NaSn6Ge24MoTe32 (space group Cm) by r2SCAN+rVV10 -> E_form -0.1 eV per atom
Ni4GeSi (space group P21/m), (1 0 1) facet, without spin polarization by r2SCAN meta-GGA -> WF 4.9 eV
Zr2Te3 (space group R-3) by r2SCAN+rVV10 -> net magnetization 0.0 Bohr magnetons per atom
yttrium sesquisulfide (space group R-3c) by r2SCAN meta-GGA -> cell volume per atom 25 Å³ per atom [experiment: Y2S3 (P21/m): volume 23.57 Å³/atom (293 K, diffraction)]
Ti4HfN5 (space group P63/mmc), (20-21) facet by r2SCAN meta-GGA -> γ_surf 2.5 J m⁻²
RhSnCl5 (space group P21), (001) surface by r2SCAN meta-GGA -> γ_surf 0.0 J m⁻²
zirconium molybdate (space group P4/nnc) by r2SCAN meta-GGA -> calculated band gap 3.3 eV
GaVB (space group Cmcm) by r2SCAN meta-GGA -> cell volume per atom 11 Å³ per atom
perovskite FeMn2SbO6, (0 1 1) facet by r2SCAN+U (remark: may be polar) -> γ_surf 1.4 J m⁻²
OsNi24Si7 (space group Pm-3m) by r2SCAN meta-GGA -> shear modulus 112 GPa, Young's modulus E 291 GPa
Zr15CrO7N17 (space group P1) by r2SCAN meta-GGA -> E_form -2.2 eV per atom
Pr2ScGaO6 (space group P21/c) by HSE06 hybrid DFT (remark: 4f levels left out) -> calculated band gap 6.1 eV